PbAl2Si2O8 (P-3): calculated and measured properties

Lattice constant a: calculated: HSE06 5.224 Å | expt.: 5.25 Å (powder XRD)
Lattice constant c: calculated: HSE06 7.662 Å | expt.: 7.6 Å (powder XRD)